Calculated properties

Pt2 Sc1 Ta4 W1 (No. 115) by DFT-PBE -> average volume per atom 17 Å3/atom
Rb3Pb3Bi (R3c) by DFT (r2SCAN) -> net magnetization 0.0 μB per atom
nickel niobate (No. 162) by r²SCAN+U -> average volume per atom 11 Å3/atom; vs measured: NiNb2O6 (Pbcn): volume 11.16 Å³/atom (diffraction)
Cs2 F6 Fe1 (No. 139) by r²SCAN+U -> average volume per atom 20 Å3/atom
Ni1 O3 V1 (No. 148) by r²SCAN+rVV10 (remark: the magnetic order is undecided) -> maximum local magnetic moment 1.54 μB, saturation magnetisation μ_0M_s 0.00 T
Ce1 Re1 Si1 (No. 129) by DFT-PBE -> net magnetization 0.0 μB per atom
Bi2 Hg1 Mg1 S5 (No. 12) by DFT (r2SCAN) -> average volume per atom 24 Å3/atom
Co1 H2 Mn1 O4 (No. 43) by r²SCAN+U -> maximum altermagnetic splitting ΔE_max 0.47 eV, mean altermagnetic band splitting 0.072 eV, energy of the lowest non-altermagnetic order relative to the lowest altermagnetic order 0.0 meV per magnetic atom
Rb2NaAsBr6 (Fm-3m) by DD-RSH-CAM with spin-orbit coupling -> computed bandgap 4.3 eV
Ca1 La2 O6 Zr1 (No. 14) by hybrid DFT (HSE06) -> computed bandgap 6.1 eV
neodymium tantalate (No. 36) by r²SCAN+rVV10 (remark: 4f moments left out) -> net magnetization 0.0 μB per atom
Ir1 Pt1 Rh2 (No. 160) by DFT (r2SCAN) -> net magnetization 0.0 μB per atom
Be1 Ce3 Si5 (No. 189) by DFT-PBE -> net magnetization 0.0 μB per atom
Zn4Ni3Co2Se9 (C2) by DFT (r2SCAN) -> average volume per atom 22 Å3/atom
Al1 Fe1 La2 O6 (No. 14) by r²SCAN+U -> density 6.56 g/cm3, energy above the convex hull of competing phases 16 meV atom⁻¹
Br6 Pb1 Rb4 (No. 167) by r²SCAN+rVV10 -> average volume per atom 37 Å3/atom; vs measured: volume 38.41 Å³/atom (diffraction)